Q: What does HSE06 give for MgCoAl4O8 [F-43m, no. 216] (remark: without LO-TO splitting)?
A: The highest optical phonon frequency at Γ is 785 1/cm.

Q: What does SCAN+rVV10 give for Ni6InGaN [P4/nmm, no. 129]?
A: The electronic density of states near the Fermi level (within about 0.4 eV) is 0.584 states/eV per atom.

Q: What does PET-OMat-S (machine-learned potential) give for baddeleyite-type TiO2 [P2_1/c, no. 14] (+2% uniaxial deformation along [010])?
A: The mean atomic volume is 10 Å3/atom.
Experimentally, unstrained TiO2 (P21/c) has a volume of 8.68 Å³/atom (diffraction).

Q: What does r2SCAN give for Mg2Zn6SeSTe6 [Cm, no. 8]?
A: The electron band mass is 0.14 m₀.

Q: What does EAM (force field) give for Mo4Ag [I4/m, no. 87] (remark: without LO-TO splitting)?
A: The highest optical phonon frequency at Γ is 251 1/cm.

Q: What does LDA give for L12 Pt3Ag [Pm-3m, no. 221] (-1% uniaxial deformation along [110])?
A: The average electron speed at the Fermi level is 4.187 10⁵ m/s.

Q: What does r2SCAN give for LuTaSe4 [P2/c, no. 13] ([001]–[010] shear strain: +5.4%)?
A: The hole effective mass (harmonic mean over directions) is 0.379 m₀, the energy difference ΔE with respect to the unstrained lattice is 5.441 meV/atom and the shear stress τ is 1.302 GPa.

Task: estimate the PBEsol result for Sc5SeO4 [R-3m, no. 166].
Answer: electronic density of states near the Fermi level (within about 0.2 eV) 0.484 states/eV per atom, isotropic shear modulus μ (Hill approximation) 90.35 GPa, isotropic Young's modulus in the Voigt–Reuss–Hill (VRH) scheme 227.8 GPa, C11 277.6 GPa, C12 88.60 GPa and C13 110.3 GPa

Q: What does vdW-DF-cx give for CaIrPb2 [Cmcm] (-2% biaxial strain in the (001) plane)?
A: The electronic density of states near the Fermi level (within about 0.2 eV) is 0.509 states/eV per atom.

Task: estimate the r2SCAN+D3(BJ) result for TaNbTe4 [R3m].
Answer: electronic density of states near the Fermi level (within about 0.2 eV) 0.702 states/eV per atom, isotropic shear modulus μ (Hill approximation) 27.48 GPa, isotropic Young's modulus in the Voigt–Reuss–Hill (VRH) scheme 66.43 GPa, C11 117.3 GPa, C12 29.21 GPa and C13 14.28 GPa

Task: estimate the HSE06 result for InGa3Al3Sb7 [R3m, no. 160].
Answer: computed min. direct gap 0.728 eV

Q: What does rVV10 give for C3H3N7Se3 [P-1, no. 2] (remark: doubtful: the gap is so narrow that the bands may be crossed or inverted)?
A: The computed min. direct gap is 0.056 eV.

Task: estimate the PBEsol+D3(BJ) result for C8H6Te2 [P2_1/c, no. 14].
Answer: computed electronic band gap 2.2 eV

Q: What does HSE06 give for Cd3PbTe4 [Pm-3m]?
A: The electronic density of states near the Fermi level (within about 0.2 eV) is 0.168 states/eV per atom.

Q: What does r2SCAN give for RbCuMnTe2 [I-4m2] (+1.2% uniaxial strain along [001])?
A: The highest spin magnetic moment among all atomic sites is 4.314 Bohr magnetons, the energy difference ΔE with respect to the unstrained lattice is 0.326 meV/atom and the tension-positive uniaxial stress is 0.369 GPa.

Task: estimate the N12 result for TaRuFeIn [F-43m, no. 216].
Answer: electronic density of states near the Fermi level (within about 0.2 eV) 0.215 states/eV per atom, average electron speed at the Fermi level 2.149 10⁵ m/s, isotropic shear modulus μ (Hill approximation) 108.6 GPa, isotropic Young's modulus in the Voigt–Reuss–Hill (VRH) scheme 280.3 GPa, C11 368.5 GPa and C12 150.0 GPa

Q: What does PET-OMat-S (machine-learned potential) give for SrCa4Ag5 [P4/mmm, no. 123] (under biaxial strain of +1% in the (001) plane, other dimensions fixed)?
A: The energy difference ΔE with respect to the unstrained lattice is 1.232 meV/atom and the mean in-plane stress σ_∥ (positive = tensile) is 0.726 GPa.

Task: estimate the AM05 result for Zr2CuAsP [P3m1, no. 156].
Answer: electronic density of states near the Fermi level (within about 0.2 eV) 0.473 states/eV per atom

Task: estimate the HSE06 result for BeHg3S4 [P-43m, no. 215] (under biaxial strain of +2.4% in the (001) plane, other dimensions fixed).
Answer: average nearest-neighbor distance 2.340 angstrom, minimum first-shell distance around Hg 2.596 angstrom and maximum first-shell bond length around mercury 2.604 angstrom

Task: estimate the rVV10 result for C5H10CdN4O4S2 [P2_12_12_1, no. 19] (pressurized to 6 GPa).
Answer: mean atomic volume 9 Å3/atom

Q: What does r2SCAN+SOC give for FeCo3N [Pm-3m] (-1.2% uniaxial strain along [110])?
A: The electronic density of states near the Fermi level (within about 0.2 eV) is 0.593 states/eV per atom, the highest spin magnetic moment among all atomic sites is 3.225 Bohr magnetons and the highest atom-resolved orbital moment m_L in absolute value is 0.064 Bohr magnetons.

Task: estimate the TM result for Pd2TeSeS2 [P1, no. 1] (P1-ordered, unlike-pair fraction 56%) (remark: doubtful: it includes the strain energy of another functional's geometry).
Answer: energy relative to the ordered P21 structure -1.007 meV/atom

Q: What does TASK give for PtP [R-3m, no. 166] ((0001) in-plane biaxial strain of -1.5%)?
A: The electronic density of states near the Fermi level (within about 0.2 eV) is 0.499 states/eV per atom and the average electron speed at the Fermi level is 6.421 10⁵ m/s.

Task: estimate the LDA result for Ta2Te8ICl [C2].
Answer: electron band mass 0.49 m₀